DFT results

hafnium tungstate (space group P-3m1), +2% equibiaxial strain in (0001), other strain components zero by HSE06+D3(BJ) => calculated lowest direct bandgap 5.156 eV
Pt6CdAl (space group P4/mmm) by PET-OMat-S (machine-learned potential) => average volume per atom 16 Å³/atom
VS2H (space group R3m) by r²SCAN+D3(BJ) => electron effective mass m* 0.96 mₑ
ordered LaP0.5As0.5 (space group P4/mmm) by RPA@r²SCAN => E_f -1.7 eV per atom
GdSH (space group P-6m2) by MACE-MPA-0 (machine-learned potential) (remark: without LO-TO splitting) => highest Γ-point phonon frequency 1134 cm⁻¹
VCo2 (space group Immm) by PET-OMat-S (machine-learned potential) (remark: without LO-TO splitting) => highest Γ-point phonon frequency 249 cm⁻¹
Na3BrI2 (space group P1), Cm chemical order, 56% hetero-pairs by PET-OMat-S (machine-learned potential) => average volume per atom 43 Å³/atom
YRu2Hg3 (space group P6/mmm) by rev-vdW-DF2 => magnetic moment 0.3 Bohr magnetons per atom
Li2LaRuO6 (space group Fm-3m) by DFT (r2SCAN) => density 3.931 g/cc, nearest-neighbor distance averaged over all atoms 2.134 angstrom, unit-cell edge length a 8.393 angstrom, average distance from the Li site to its 12 nearest neighbors 2.977 angstrom
Ta3W (space group Immm), +5.4% shear strain between [100] and [010] by rev-vdW-DF2 => near-Fermi-level density of states (DOS, window half-width ≈ 0.2 eV) 0.934 states/eV per atom, Fermi velocity averaged over the Fermi surface 4.876 10⁵ m/s, strain energy 9.999 meV/atom, shear stress component 3.455 GPa
Li2Sn3PbTe6 (space group C2/m), cell parameters taken from Li2Sn3GeTe6 by DFT-PBEsol => near-Fermi-level density of states (DOS, window half-width ≈ 0.4 eV) 0.327 states/eV per atom
C26H18N4Ni (space group Cmc21) by TM => electron effective mass m* 2.19 mₑ
Cs2KAgF6 (space group Fm-3m) by MS-B86bl (remark: doubtful: the average over energy may be far from the value at the Fermi level itself, and can even change the other way) => near-Fermi-level density of states (DOS, window half-width ≈ 0.2 eV) 1.078 states/eV per atom
ZrMo3 (space group Fm-3m), cell parameters taken from TiMo3 by DFT-PBEsol => near-Fermi-level density of states (DOS, window half-width ≈ 0.2 eV) 0.718 states/eV per atom, Fermi velocity averaged over the Fermi surface 6.774 10⁵ m/s, Voigt–Reuss–Hill shear modulus 101.3 GPa, VRH Young's modulus 272.9 GPa, elastic tensor component C11 485.5 GPa, elastic tensor component C12 201.4 GPa
SrCoCuGe2 (space group I-4m2) by PBEsol+DMFT => largest screened d-shell local moment in the paramagnetic phase 0.622 Bohr magnetons, largest instantaneous d-shell magnetic moment 1.502 Bohr magnetons, ratio of the quasiparticle effective mass to the band mass 1.763
CuSn2As3 (space group Cc), +4.5% shear deformation between [100] and [010] by DFT (r2SCAN) => strain energy 5.668 meV/atom, shear stress component 1.573 GPa
TiCrIrZn (space group F-43m), spins up-up-down-down by AM05 => near-Fermi-level density of states (DOS, window half-width ≈ 0.4 eV) 0.666 states/eV per atom, largest atomic spin magnetic moment 2.443 Bohr magnetons, ΔE relative to the FM-initialised state 213.5 meV per Cr atom
Ge3Sc2Se3Te3 (space group R3m), at 1 GPa by r²SCAN+rVV10 => average volume per atom 26 Å³/atom
LuGa3 (space group Pm-3m) by r²SCAN-L => near-Fermi-level density of states (DOS, window half-width ≈ 0.4 eV) 0.371 states/eV per atom
BTe (space group Fmm2) by M08-HX (remark: doubtful: the k-points may have missed a band edge, or a crossing of bands) => calculated bandgap energy 3.8 eV
Ta2VN3 (space group P-6) by PET-OMat-S (machine-learned potential) => average volume per atom 11 Å³/atom
LiTiIrSn (space group F-43m) by mTASK => hole eff. mass (directional harmonic avg.) 0.675 mₑ
MoPd4 (space group I4/mmm) by PET-MAD-S 1.6 (machine-learned potential) => E_f -0.1 eV per atom
SbS2 (space group C2/m), started as C2/m by rev-vdW-DF2 => calculated lowest direct bandgap 1.140 eV
CaLaIr4As4 (space group P4/mmm), +4.5% biaxial strain in the (001) plane by PET-MAD-S 1.6 (machine-learned potential) => average volume per atom 19 Å³/atom
xenon (space group Fm-3m), pressurized to 8 GPa by HSE06+D3 => average volume per atom 37 Å³/atom
Ag3TlGa2Se6 (space group C2/m) by DFT-PBEsol => average volume per atom 21 Å³/atom
Ti5Al2C3 (space group R-3m), (11-20) in-plane biaxial strain of +1% by DFT (r2SCAN) => unit-cell edge length a 3.084 angstrom, c 49.01 angstrom, density 4.093 g/cc, nearest-neighbor distance averaged over all atoms 2.263 angstrom, shortest Ti nearest-neighbour distance 2.071 angstrom, longest Ti bond length in the first coordination shell 2.211 angstrom [experimental value: unstrained Ti5Al2C3 (R-3m): a = 3.064, c = 48.23 Å (powder, X-ray diffraction)]
CsRb3Gd4Te8 (space group R-3m) by DFT-PBEsol => density 5.695 g/cc, nearest-neighbor distance averaged over all atoms 3.229 angstrom, unit-cell edge length a 8.987 angstrom, c 25.50 angstrom, average distance from the Te site to its 3 nearest neighbors 3.099 angstrom
Ni3Co (space group P63/mmc) by DFT (r2SCAN) => magnetic moment 1.1 Bohr magnetons per atom [experimental value: Co0.25Ni0.75 (alloy, Fm-3m): saturation moment per atom = 0.89 μB]
Co5Ni3Pd2 (space group Amm2) by hybrid DFT (HSE06) (remark: doubtful: it includes the strain energy of another functional's geometry) => E_f -0.1 eV per atom
La2NiSe4 (space group Fmmm) by DFT-PBEsol => average volume per atom 23 Å³/atom